With r2SCAN+SOC, we obtain for CuAl2-type Ta2Ni (+1% biaxial strain parallel to (100)) a density of states within about 0.2 eV of the Fermi level of 0.874 states/eV per atom, an energy relative to the unstrained cell of 3.381 meV/atom and a mean in-plane stress, positive in tension of 3.505 GPa. With DFT-r2SCAN, we obtain for AgAlSnS4 in I-4, tetragonal a hole mass (harmonic mean over directions) of 1.785 m_e. Calculations on Ga2SnI6 in R3 with PBEsol+D3(BJ) yield an electron effective mass of 0.64 m_e. Calculations on Mo2BP in P63/mmc with DFT-HSE06 yield a bulk modulus of 264 GPa. Calculations on orthorhombic SiS2 in Ibam, orthorhombic (uniaxial strain ∥ [100]: -1.5%) with DD-RSH-CAM yield a computed band gap of 5.11 eV. Calculations on BaPd2Sn in R-3m, rhombohedral with DFT-r2SCAN (remark: without LO-TO splitting) yield a highest zone-center phonon of 183 cm-1. With PET-OMAD-S (machine-learned potential), we obtain for stannite Cu2ZnSiTe4 in I-42m (remark: without LO-TO splitting) a highest zone-center phonon of 342 cm-1. Calculations on MgCd2ZnO4 in P3m1, trigonal with DFT-HSE06 yield a computed band gap of 1.52 eV. Calculations on YPd in Cmcm, orthorhombic with DFT-r2SCAN (remark: without LO-TO splitting) yield a highest zone-center phonon of 169 cm-1. Calculations on RbLa2TlSe4 in P-6m2, hexagonal with DFT-PBEsol yield a bulk modulus of 37 GPa. Calculations on SnGeSi4 in I-4m2 (-1.5% biaxial strain in the (001) plane) with DFT-HSE06 yield a computed band gap of 0.76 eV. Calculations on SrCa3Te3S in Amm2, orthorhombic with DFT-r2SCAN yield a formation energy of -2.03 eV/atom. Calculations on Sr2SbBr in P4/mmm, tetragonal with DFT-PBEsol yield a bulk modulus of 31 GPa. Calculations on Pb2BiInS5 in Cmc2_1, orthorhombic with DFT-PBEsol yield a volume of 24.0 Å³/atom. With SevenNet-l3i5 (machine-learned potential), we obtain for PbAl2SnO6 in Amm2, orthorhombic a highest zone-centre vibration of the computed cell of 770.7 cm⁻¹. Calculations on ordered ScSb0.2P0.8 in Immm, orthorhombic with DFT-r2SCAN yield a volume of 20.1 Å³/atom. With TM, we obtain for Cs2AcLaSe3S in Pm, monoclinic (remark: doubtful) an electron effective mass of 0.54 m_e. With PET-MAD-S 1.6 (machine-learned potential), we obtain for tetragonal zircon BiVO4 in I41/amd a volume of 14.3 Å³/atom. Experimentally, BiVO4 (I41/amd) has a volume of 14.63 Å³/atom (diffraction). With DFT-r2SCAN, we obtain for CaGeIn4Se8 in R3m, rhombohedral (cell parameters taken from CaGeIn4S8) (remark: doubtful: a control may not isolate what it is meant to, or may not be quite as described) a lowest optical phonon at the zone centre (negative if imaginary) of 26.31 cm⁻¹. With DFT-HSE06, we obtain for Ag2CdSiSe3Te in Cm, monoclinic a computed smallest direct gap of 1.251 eV. Calculations on Mg3Zn3S2Te4 in P3m1, trigonal with MACE-MPA-0 (machine-learned potential) yield a volume of 28.7 Å³/atom. Calculations on Sr2ZrAlO6 in Fm-3m, cubic with WC yield a density of states within about 0.2 eV of the Fermi level of 0.466 states/eV per atom. Calculations on BaSr3Mg2P4 in Cm, monoclinic with DFT-PBEsol yield a volume of 27.0 Å³/atom. With HLE16, we obtain for LiBSiS4 in I-4, tetragonal a computed smallest direct gap of 4.204 eV.